Calculated properties

MoCdTeO6 (P-42_1m) by SCAN → formation energy per atom -1.66 eV/atom
Li2EuGeS4 (I-42m) by PBE+D3 (remark: in its own antiferromagnetic order) → net spin moment 0.00 μB per atom
AlTi2C MAX phase by rVV10 → G (polycrystalline average) 113 GPa, Young's modulus (isotropic average) 267 GPa, polycrystalline Poisson's ratio ν 0.177, stiffness matrix element C11 298 GPa, stiffness matrix element C12 61.6 GPa, stiffness matrix element C13 62.0 GPa; vs experiment: shear modulus 118 GPa (polycrystal, ultrasonic speeds of sound), Young's modulus 277 GPa (polycrystal, ultrasonic speeds of sound), Poisson's ratio 0.19
aluminate sodalite WAl6Ca4O16 (I-43m) by DFT (r2SCAN) → cell volume per atom 15.2 Å3/atom; vs experiment: volume 14.85 Å³/atom (diffraction)